Calculated properties

We ran HSE06+D3 on zirconium(IV) chloride (space group Pca2₁, orthorhombic) and found that its cell volume per atom is 26.8 Å³/atom. Experiment gives ZrCl4 (P2/c) a volume of 27.82 Å³/atom (diffraction).
When La₂Cu₂In (space group P4/mbm, tetragonal) is calculated with DFT-r2SCAN, the cell volume per atom is 24.3 Å³/atom. In experiments on it, the volume is 24.39 Å³/atom (diffraction).
When SrAlTcO6 (space group F-43m) is calculated with DFT-r2SCAN, the cell volume per atom is 11.8 Å³/atom.
We ran r2SCAN+rVV10 on SbBrF₂ (space group Ama2, orthorhombic) and found that its cell volume per atom is 21.4 Å³/atom.
We ran DFT-r2SCAN on Ra₂AcTaO₆ (space group C2/m, monoclinic) and found that its cell volume per atom is 17.4 Å³/atom.
When Ge₃P₂ (space group Imma, orthorhombic) is calculated with DFT-r2SCAN, the cell volume per atom is 24.9 Å³/atom.
When Cs₃Pt₂AuGe₂ (space group Cmcm, orthorhombic) is calculated with r2SCAN+rVV10, the cell volume per atom is 35.5 Å³/atom.
We ran DFT-r2SCAN on Na₂Sb(AsF₆)F₆ (space group P3̄, trigonal) and found that its cell volume per atom is 14.2 Å³/atom.
When Hf₆NiSb₂ (space group P6̄2m, hexagonal) is calculated with DFT (LDA), the cell volume per atom is 19.5 Å³/atom.
When ScRhP (space group P6₃/mmc, hexagonal) is calculated with DFT-r2SCAN, the cell volume per atom is 16.6 Å³/atom.
When Th2COCl2 (space group P-4m2) is calculated with r2SCAN+rVV10, the cell volume per atom is 19.6 Å³/atom.
We ran r2SCAN+rVV10 on Ti₂NbIn (space group P4/mmm, tetragonal) and found that its cell volume per atom is 18.2 Å³/atom.
When La₅Mg (space group P3̄m1, trigonal) is calculated with DFT-r2SCAN, the cell volume per atom is 35.2 Å³/atom.
We ran DFT-r2SCAN on TlPd₂S₃ (space group R3̄m, rhombohedral) and found that its cell volume per atom is 22.0 Å³/atom.
When AgBiSCl₂ (space group Cmcm, orthorhombic) is calculated with r2SCAN+D4, the cell volume per atom is 23.9 Å³/atom. In experiments on it, the volume is 24.02 Å³/atom (diffraction).
We ran DFT-HSE06 on KSr₂Ta₃O₁₀ (space group Amm2, orthorhombic) and found that its cell volume per atom is 14.7 Å³/atom.
We ran DFT-HSE06 on SrCaZnBiAs (space group Pnma, orthorhombic) and found that its cell volume per atom is 28.1 Å³/atom.
We ran DFT-r2SCAN on sodium tetrachlorobismuthate (space group I4₁/a, tetragonal) and found that its cell volume per atom is 26.0 Å³/atom.
We ran DFT-r2SCAN on CaRhSi (space group Pnma) and found that its cell volume per atom is 17.9 Å³/atom.
We ran r2SCAN+rVV10 on PdSi₃As₄ (space group I4̄2m, tetragonal) and found that its cell volume per atom is 21.1 Å³/atom.
We ran DFT-PBEsol on LiZr₂GaAl₄ (space group P4/mmm, tetragonal) and found that its cell volume per atom is 16.7 Å³/atom.
We ran r2SCAN+rVV10 on Ra₃BaI₈ (space group Pm3̄m, cubic) and found that its cell volume per atom is 49.0 Å³/atom.
When NaLiZnBr₄ (space group I4̄, tetragonal) is calculated with r2SCAN+rVV10, the cell volume per atom is 27.1 Å³/atom.
We ran DFT-r2SCAN on YPt₅ (space group P6/mmm, hexagonal) and found that its cell volume per atom is 18.2 Å³/atom.
We ran DFT-r2SCAN on orthorhombic rhenium dioxide and found that its cell volume per atom is 10.4 Å³/atom. Measurements on it find a volume of 10.41 Å³/atom (diffraction).
When K₂SiP₂ (space group Ibam, orthorhombic) is calculated with r2SCAN+rVV10, the cell volume per atom is 26.6 Å³/atom.
When 1T-palladium ditelluride is calculated with rev-vdW-DF2, the cell volume per atom is 24.7 Å³/atom. Experiment gives it a volume of 23.90 Å³/atom (113 K, diffraction).
We ran DFT-PBEsol on LiMgPtGe (space group F4̄3m, cubic) and found that its cell volume per atom is 14.8 Å³/atom.
When PtAlGe (space group F4̄3m, cubic) is calculated with DFT-PBEsol, the cell volume per atom is 17.3 Å³/atom.
When Ti₂CuH₂ (space group I4/mmm, tetragonal) is calculated with DFT-r2SCAN, the cell volume per atom is 10.0 Å³/atom.
When Mg₂TlAl (space group Fm3̄m, cubic) is calculated with DFT-r2SCAN, the cell volume per atom is 21.7 Å³/atom.
When Eu2H3Cl (space group P-3m1) is calculated with DFT-r2SCAN, the cell volume per atom is 15.8 Å³/atom.